zinc-blende CdSe [F$\bar{4}$3m] by PBE => isotropic shear modulus μ (Hill approximation) 15.07 GPa, Hill-averaged Young's modulus 40.69 GPa, c$_{11}$ 56.87 GPa, c$_{12}$ 39.49 GPa, c$_{44}$ 21.79 GPa; vs measured: CdSe (F-43m): Young's modulus 53 GPa (film, on GaSb (211)B substrate, nanoindentation); CdSe (P63mc): shear modulus 15.3 GPa
Rb$_{2}$Pd$_{3}$Te$_{4}$ [Fddd] by PET-MAD-S 1.6 (machine-learned potential) => isotropic shear modulus μ (Hill approximation) 7.50 GPa, Hill-averaged Young's modulus 19.41 GPa, Poisson's ratio (Hill) 0.294, longitudinal wave speed c$_{L}$ in a polycrystal 2.115 km s⁻¹, v$_{t}$ (polycrystal) 1.143 km s⁻¹, Debye temperature (elastic) 119.4 K
RbLiS [P6$_{3}$/mmc], at the lattice parameters of KLiS by r2SCAN => isotropic shear modulus μ (Hill approximation) 24.48 GPa, Hill-averaged Young's modulus 61.63 GPa, c$_{11}$ 75.54 GPa, c$_{12}$ 23.32 GPa, c$_{13}$ 31.78 GPa
Ge$_{5}$Si$_{7}$ [Cm] by PET-OMat-S (machine-learned potential) => isotropic shear modulus μ (Hill approximation) 53.42 GPa, Hill-averaged Young's modulus 128.9 GPa, Poisson's ratio (Hill) 0.206, empirical Vickers hardness estimate 8.066 GPa, longitudinal wave speed c$_{L}$ in a polycrystal 6.355 km s⁻¹, v$_{t}$ (polycrystal) 3.866 km s⁻¹
CuAu-type InGaAs$_{2}$ by PET-MAD-S 1.6+D3(BJ) (machine-learned potential) => isotropic shear modulus μ (Hill approximation) 32.12 GPa, Hill-averaged Young's modulus 81.85 GPa, c$_{11}$ 108.8 GPa, c$_{12}$ 24.43 GPa, c$_{13}$ 46.75 GPa, c$_{33}$ 90.46 GPa
CaLa$_{2}$SnO$_{6}$ [P2$_{1}$/c] by MACE-MPA-0 (machine-learned potential) => isotropic shear modulus μ (Hill approximation) 57.61 GPa, Hill-averaged Young's modulus 149.6 GPa
La$_{2}$CoTiS$_{6}$ [P4/mmm] by MACE-MPA-0 (machine-learned potential) => isotropic shear modulus μ (Hill approximation) 26.36 GPa, Hill-averaged Young's modulus 71.47 GPa, c$_{11}$ 122.3 GPa, c$_{12}$ 78.05 GPa, c$_{13}$ 52.12 GPa, c$_{33}$ 133.6 GPa
In$_{3}$Ga$_{3}$P$_{5}$As [P3m1] by GFN1-xTB (tight binding) => isotropic shear modulus μ (Hill approximation) 25.74 GPa, Hill-averaged Young's modulus 68.49 GPa, c$_{11}$ 103.0 GPa, c$_{12}$ 49.34 GPa, c$_{13}$ 42.88 GPa, c$_{33}$ 131.4 GPa
Fe2Co2PdNi [Cm] by EAM (force field) => isotropic shear modulus μ (Hill approximation) 47.94 GPa, Hill-averaged Young's modulus 130.4 GPa, Poisson's ratio (Hill) 0.360, longitudinal wave speed c$_{L}$ in a polycrystal 4.904 km s⁻¹, v$_{t}$ (polycrystal) 2.296 km s⁻¹, Debye temperature (elastic) 336.0 K
Mg$_{4}$S$_{3}$Te [P3m1] by r2SCAN => isotropic shear modulus μ (Hill approximation) 18.66 GPa, Hill-averaged Young's modulus 50.08 GPa, c$_{11}$ 80.50 GPa, c$_{12}$ 42.69 GPa, c$_{13}$ 34.75 GPa
Pb$_{2}$TiZrO$_{6}$ [P4/mmm] by SevenNet-0 (machine-learned potential) => isotropic shear modulus μ (Hill approximation) 74.56 GPa, Hill-averaged Young's modulus 194.2 GPa, c$_{11}$ 261.6 GPa, c$_{12}$ 127.3 GPa, c$_{13}$ 104.3 GPa, c$_{33}$ 281.3 GPa; vs measured: PbZr0.5Ti0.5O3 (alloy): shear modulus 30 GPa (ceramic, sample possibly porous)
rhombohedral perovskite KNbO$_{3}$ by MACE-MPA-0 (machine-learned potential) => isotropic shear modulus μ (Hill approximation) 29.31 GPa, Hill-averaged Young's modulus 79.76 GPa, c$_{11}$ 177.7 GPa, c$_{12}$ 67.25 GPa, c$_{13}$ 44.96 GPa, c$_{33}$ 187.8 GPa
Au2BiS3 [P21/c] by PET-OMat-S (machine-learned potential) => isotropic shear modulus μ (Hill approximation) 12.10 GPa, Hill-averaged Young's modulus 32.01 GPa, Poisson's ratio (Hill) 0.323, longitudinal wave speed c$_{L}$ in a polycrystal 2.453 km s⁻¹, v$_{t}$ (polycrystal) 1.255 km s⁻¹, Debye temperature (elastic) 142.8 K
γ-InSe [R3m] by PBE+D3(BJ) => isotropic shear modulus μ (Hill approximation) 14.96 GPa, Hill-averaged Young's modulus 37.91 GPa, c$_{11}$ 63.98 GPa, c$_{12}$ 20.56 GPa, c$_{13}$ 13.49 GPa
La2ScYO6 [P21/c] by PBEsol => isotropic shear modulus μ (Hill approximation) 70.61 GPa, Hill-averaged Young's modulus 184.0 GPa
RuTaNbO$_{6}$ [C2/m] by SevenNet-0 (machine-learned potential) => isotropic shear modulus μ (Hill approximation) 61.38 GPa, Hill-averaged Young's modulus 168.5 GPa, Poisson's ratio (Hill) 0.373, longitudinal wave speed c$_{L}$ in a polycrystal 6.401 km s⁻¹, v$_{t}$ (polycrystal) 2.884 km s⁻¹, Debye temperature (elastic) 425.7 K
vacancy-ordered double perovskite Rb2SnBr6 [Fm-3m], on the lattice of K2SnBr6 by PBE => isotropic shear modulus μ (Hill approximation) 6.18 GPa, Hill-averaged Young's modulus 16.00 GPa, c$_{11}$ 18.49 GPa, c$_{12}$ 10.18 GPa, c$_{44}$ 8.07 GPa; vs measured: unstrained Rb2SnBr6 (Fm-3m): C11 19 GPa (Brillouin scattering / ultrasonics), C12 10.4 GPa (Brillouin scattering / ultrasonics), C44 8.4 GPa (Brillouin scattering / ultrasonics)
cubic perovskite CaTiO$_{3}$ by PET-OMAD-S+D3(BJ) (machine-learned potential) => isotropic shear modulus μ (Hill approximation) 112.1 GPa, Hill-averaged Young's modulus 281.0 GPa, c$_{11}$ 376.8 GPa, c$_{12}$ 96.70 GPa, c$_{44}$ 96.52 GPa; vs measured: CaTiO3 (Pnma): shear modulus 106 GPa (ultrasonic interferometry)
K$_{2}$Au$_{2}$GeSe$_{4}$ [Fddd] by PBE => isotropic shear modulus μ (Hill approximation) 6.69 GPa, Hill-averaged Young's modulus 17.47 GPa, Poisson's ratio (Hill) 0.306, longitudinal wave speed c$_{L}$ in a polycrystal 2.118 km s⁻¹, v$_{t}$ (polycrystal) 1.120 km s⁻¹
MgYAuPb [F$\bar{4}$3m] by PET-OMat-S (machine-learned potential) => isotropic shear modulus μ (Hill approximation) 16.80 GPa, Hill-averaged Young's modulus 46.48 GPa, c$_{11}$ 90.08 GPa, c$_{12}$ 54.60 GPa, c$_{44}$ 16.20 GPa, Poisson's ratio (Hill) 0.383
Rb2TaNbO6 [Fm-3m] by r2SCAN => isotropic shear modulus μ (Hill approximation) 133.0 GPa, Hill-averaged Young's modulus 325.9 GPa, c$_{11}$ 413.6 GPa, c$_{12}$ 89.45 GPa, c$_{44}$ 116.5 GPa
MnFePtNi5 [Pmmm] by MACE-MPA-0 (machine-learned potential) => isotropic shear modulus μ (Hill approximation) 99.16 GPa, Hill-averaged Young's modulus 255.6 GPa, Poisson's ratio (Hill) 0.289, longitudinal wave speed c$_{L}$ in a polycrystal 5.680 km s⁻¹, v$_{t}$ (polycrystal) 3.095 km s⁻¹, Debye temperature (elastic) 448.7 K
wurtzite AlAs [P63mc] by LDA => isotropic shear modulus μ (Hill approximation) 39.79 GPa, Hill-averaged Young's modulus 101.5 GPa, c$_{11}$ 134.3 GPa, c$_{12}$ 52.82 GPa, c$_{13}$ 37.84 GPa; vs measured: AlAs (F-43m): shear modulus 44 GPa, Young's modulus 116 GPa
NaSr2SiI [P4mm] by PBEsol => isotropic shear modulus μ (Hill approximation) 6.82 GPa, Hill-averaged Young's modulus 17.58 GPa, c$_{11}$ 40.26 GPa, c$_{12}$ 9.10 GPa, c$_{13}$ 1.48 GPa, c$_{33}$ 25.66 GPa